At the DFT (PBE) level, double perovskite Cs2AgSbBr6 (Fm-3m) shows a cell volume per atom of 36.8 Å3/atom. At the PET-OMAD-S (machine-learned potential) level, Si3 Ti1 W2 (Cm) shows a cell volume per atom of 14.3 Å3/atom. According to DFT (PBEsol), ordered Hf0.25Ti0.75Si (Pmmm) (+0.5% biaxial strain in the (010) plane) has a cell volume per atom of 14.9 Å3/atom. At the DFT (PBE) level, Ti (Im-3m) shows a cell volume per atom of 17.2 Å3/atom. Experiment gives it a volume of 17.68 Å³/atom (298 K, diffraction).